corundum-type V2O3 by vdW-DF2 -> longitudinal speed of sound 8.06 km/s, transverse speed of sound 4.33 km/s, Debye temperature 654 K; vs experiment: longitudinal speed of sound = 7.517 km/s (α-Al2O3 type (trigonal), single crystal, 273 K, Hill average, ultrasonic pulse), transverse speed of sound = 4.058 km/s (α-Al2O3 type (trigonal), single crystal, 273 K, Hill average, ultrasonic pulse), Debye temperature = 580 K
monoclinic CaSi2O5 by r2SCAN+D3 -> energy of formation -3.18 eV/atom; vs experiment: CaSi2O5 (P-1): formation enthalpy = -2483 kJ/mol (by high-temperature oxide melt calorimetry)
TiBe12 (space group I4/mmm, tetragonal) by r2SCAN+D4 -> isotropic shear modulus 146 GPa, isotropic Young's modulus 319 GPa, isotropic Poisson's ratio 0.0919, elastic constant C11 375 GPa, elastic constant C12 -6.3 GPa, elastic constant C13 31.4 GPa; vs experiment: shear modulus = 127 GPa (ceramic, ultrasonic velocity), Young's modulus = 294.9 GPa (polycrystal, nanoindentation), Poisson's ratio = 0.099 (D2b)
CaZnOS (space group P63mc, hexagonal) by r2SCAN0 -> calculated band gap 5.10 eV; vs experiment: band gap = 3.7 eV (hexagonal)
rock-salt RbBr (space group Fm-3m), on the r2SCAN+rVV10 structure by an optimally tuned hybrid with spin-orbit coupling -> calculated least direct gap 7.69 eV; vs experiment: band gap = 7.4 eV (rocksalt)
rock-salt EuO by MACE-MPA-0 (a learned potential that was trained on PBE), at its own relaxed structure and not DFT's -> energy of formation -2.75 eV/atom; vs experiment: formation enthalpy = -590 kJ/mol, or -3.06 eV/atom
BaMnF4 (space group Cmc21) by PBE+D3 (remark: in its own antiferromagnetic order) -> net moment 0.00 μB/atom
w-AlN by GGA-PBE -> isotropic shear modulus 120 GPa, isotropic Young's modulus 299 GPa, isotropic Poisson's ratio 0.242, elastic constant C11 373 GPa, elastic constant C12 127 GPa, elastic constant C13 97.8 GPa; vs experiment: shear modulus = 130 GPa (polycrystal, ultrasonic), Young's modulus = 300 GPa (wurtzite, ceramic), Poisson's ratio = 0.25 (ceramic, 298 K), C11 = 410 GPa, C12 = 149 GPa, C13 = 99 GPa (wurtzite, 298 K)
antifluorite Rb2O by RPBE -> lattice constant a 7.065 Å; vs experiment: a = 6.74 Å (fluorite, X-ray diffraction)
Bi2Ga4O9 (space group Pbam) by HSE06+D3 -> bulk modulus 106 GPa; vs experiment: bulk modulus = 102 GPa (synchrotron powder XRD in diamond anvil cell)
perovskite RbMnF3 (space group Pm-3m, cubic) by PBE+U -> calculated band gap 4.40 eV
ZnMn2O4 (space group I41/amd) by HSEsol (remark: without LO-TO splitting) -> top optical phonon 709 cm-1; vs experiment: highest zone-centre phonon = 679 cm⁻¹ (tetragonal spinel, ceramic, 300 K, micro-Raman scattering)